Calculated properties

* B3 MgTe (110) surface, 6.9 Å thick film: rSCAN (remark: doubtful: it includes the strain energy of another functional's geometry) surface energy per unit area 0.39 J m⁻²
* rock-salt CaTe (space group Fm-3m): LAK K0 45 GPa [experimental value: bulk modulus = 41.8 GPa (rocksalt)]
* In3La (space group Pm-3m), substitutional Sb impurity at the In site, 8.33% Sb substitution: DFT-LDA N(E) within ~0.4 eV of EF 0.482 states/eV per atom
* PbCa2F6 (space group P-3m1), (10-10) surface, 10.3 Å film: PBE0@PBE calculated minimum direct energy gap 6.854 eV
* Al3AsP2 (space group Imm2), substitutional Cd impurity at the Al site (next to 2 As and 2 P), site fraction 1/15: BLYP (remark: doubtful: it includes the strain energy of another functional's geometry) substitutional energy 2.29 eV
* BrIO2Sb2 (space group P4mm), two-dimensional crystal, 2-layer-thick film: PBE+D3(BJ) calculated minimum direct energy gap 1.715 eV
* Pt3Se4Te2 (space group P3m1), As substituting for Te (site 1 of 2), 1 in 8: PBE+D3(BJ) N(E) within ~0.4 eV of EF 0.294 states/eV per atom
* HfS2Te2Zr (space group Pm): DFT-LDA (remark: doubtful: it includes the strain energy of another functional's geometry) E_f -1.27 eV atom⁻¹
* C40 MoSi2 (0001) surface, 11.0 Å thick film: HSE06 hybrid DFT calculated energy band gap 0.00 eV
* CaCdSb2Zn (space group P3m1): PET-MAD-S 1.6 (machine-learned potential) (remark: without LO-TO splitting) top zone-centre optical mode 171 cm-1
* N2TaW (space group P3m1): GGA-PBEsol volume per atom 12.3 Å^3/atom
* Se2Sn, substitutional Zr impurity at the Sn site in a sheet, site fraction 1/12: rev-vdW-DF2 EA 5.85 eV
* corundum (Al2O3), (10-11) slab, 9.9 Å thick film: GGA-PBE surface energy per unit area 2.04 J m⁻² [experimental value: Al2O3 (R-3c): mean surface energy = 1 J/m² (from equilibrium with liquid nickel, sessile drop)]
* WIrO4 (space group I41md): GGA-PBE K0 244 GPa
* GaInSe2 (space group P6_3mc), two-dimensional crystal, 1L nanosheet: DFT-LDA (remark: doubtful) EA 4.21 eV
* CaHfO2F2 (space group R3m): GGA-PBE (remark: doubtful) electron band mass 1.58 m0
* MoS8Sn3 (space group R-3m): GGA-PBE lattice parameter a 7.499 angstrom, c 17.77 angstrom
* PbCdSeTe (space group R3m), Sb substituting for Se, 1 in 7: DFT-LDA (remark: doubtful: it includes the strain energy of another functional's geometry) substitutional energy 1.26 eV
* S3SeSnTi (space group P3m1), neutral antisite Sn on the Ti sublattice, 24-atom host supercell: PBE+D3(BJ) average displacement of first-nearest-neighbor atoms away from the defect site 0.109 angstrom, maximum change in position of a host atom 0.192 angstrom
* NiCuAl2 (space group P4/mmm), (110) surface, 8.2 Å film: GGA-PBEsol surface energy per unit area 1.51 J m⁻²
* half-Heusler ScNiSb (space group F-43m), neutral Sc-on-Ni antisite, 24-atom cell, from the pure elements: r2SCAN meta-GGA defect formation energy 4.63 eV
* BiSbTe3, sheet: HSE06 hybrid DFT EA 4.37 eV
* HfSSe (space group C2/m), two-dimensional crystal, 1L nanosheet: r2SCAN+D3(BJ) cleavage energy 0.32 J m⁻²
* HgSTeZn (space group P3m1): PET-OMat-S (machine-learned potential) volume per atom 28.2 Å^3/atom
* Gd3InN (space group Pm-3m): GGA-PBE volume per atom 23.3 Å^3/atom [experimental value: volume = 23.00 Å³/atom (diffraction)]
* MoSSe (space group P-6m2), under +0.8% of biaxial strain in the (0001) plane: PBE+D3(BJ) lattice parameter a 3.236 angstrom, c 12.36 angstrom
* InAl2AsSb2 (space group P3m1), (11-20) surface, 6.6 Å film: SevenNet-0 (machine-learned potential) surface energy per unit area 0.36 J m⁻²
* GeSiW (100) surface (space group I4mm), 9.8 Å thick film: GGA-PBEsol electron work function 4.91 eV
* Ge2O8SiSn (space group P-1): rigid-ion Morse (force field) G_VRH 143.9 GPa, E_Hill 366.6 GPa, ω_max(Γ) of the simulation cell 957.1 cm-1, enthalpy of mixing ΔH_mix from the C2/m end members Ge3SiO8 and Sn3SiO8 13.83 meV per atom
* FeSi2 (space group P4/mmm): r2SCAN meta-GGA N(E) within ~0.4 eV of EF 0.312 states/eV per atom
* AlC2CdTi4 (space group P-6m2): GGA-PBEsol N(E) within ~0.4 eV of EF 0.537 states/eV per atom
* zinc-blende CdSe (space group F-43m): GGA-PBEsol ω_max(Γ) of the simulation cell 183.5 cm-1